First-principles data

According to PBE, CrW$_3$N$_4$ [R$\bar{3}$m, No. 166] (remark: doubtful) has a magnetic moment per atom of 0.4 Bohr magnetons per atom.
According to r2SCAN, Mg$_2$In$_2$O$_5$ [P6$_3$/mmc, No. 194] (under biaxial strain of -1% in the (11$\bar{2}$0) plane) has an ε$_⊥$ (normal to the (11$\bar{2}$0) plane) of 1.080 %.
At the PBEsol level, ordered ZnTe$_{0.75}$S$_{0.25}$ [P$\bar{4}$3m, No. 215] (under biaxial strain of -2.4% in the (001) plane) shows a calculated density of 5.611 g/cm3, an avg. NN distance r$_{NN}$ of 2.453 Å, a shortest bond length from Te to its first coordination sphere of 2.591 Å, a distance from Te to its farthest first-shell neighbor of 2.597 Å and an ε$_⊥$ (normal to the (001) plane) of 2.660 %.
At the r2SCAN level, L11 NiCu [R$\bar{3}$m, No. 166] shows a mean Fermi velocity ⟨v$_F$⟩ of 3.975 10⁵ m/s.
According to r2SCAN, Ti2CoCu [P4/mmm] (+2% biaxial strain in the (100) plane) (remark: doubtful) has a magnetic moment per atom of 0.0 Bohr magnetons per atom.
At the PET-OMat-S (machine-learned potential) level, ZrMoN2 [P-6m2] shows a G$_{Hill}$ of 116.5 GPa, an aggregate Young's modulus Y (VRH) of 304.9 GPa, a c$_{11}$ of 411.1 GPa, a c$_{12}$ of 180.6 GPa, a c$_{13}$ of 192.8 GPa and a c$_{33}$ of 431.0 GPa.
According to HSE03, KBSi$_2$O$_6$ [P2$_1$2$_1$2$_1$, No. 19] (at 4.5 gigapascals) has a theoretical minimum vertical band gap of 7.528 eV.
At the PET-OMat-S (machine-learned potential) level, nickel(II) metavanadate [P$\bar{1}$, No. 2] (uniaxial [001] strain of +1%) shows an atomic volume of 11 Å³/atom. In the lab, unstrained NiV2O6 (P-1) shows a volume of 10.88 Å³/atom (diffraction).
According to PBE, Hf2CoNi3Si4 [C222] (+0.75% biaxial strain in the (001) plane) has a distance from Ni to its farthest first-shell neighbor of 2.278 Å and an ε$_⊥$ (normal to the (001) plane) of -0.605 %.
At the r2SCAN level, a sheet of WSeTe (-1.2% biaxial strain in its plane) shows an ionisation energy of 4.9 eV.
At the LDA level, Na2V3Cl8 [R-3m] (remark: not the ground state) shows a largest local magnetic moment (spin contribution) of 2.606 μB.
According to PBEsol, LuNbO4 [I41/amd] has a calculated density of 6.599 g/cm3, an avg. NN distance r$_{NN}$ of 1.903 Å, a cell length a of 7.135 Å, a unit-cell parameter c of 6.561 Å and a mean Lu-site bond distance (CN = 8) of 2.359 Å.
At the PET-OMat-S (machine-learned potential) level, Hf$_3$Ti$_4$N$_7$ [Immm, No. 71] shows a compression modulus of 253 GPa.
According to SevenNet-l3i5 (machine-learned potential), In2GaAlS6 [R3] (remark: without LO-TO splitting) has a highest phonon wavenumber at q = 0 (without LO–TO splitting) of 333 cm⁻¹.
At the PBEsol level, CaC2-type LuC2 [I4/mmm] shows an atomic volume of 12 Å³/atom.
At the PBE0 level, KNbO3 [Amm2] shows a theoretical E$_{gap}$ of 4.0 eV.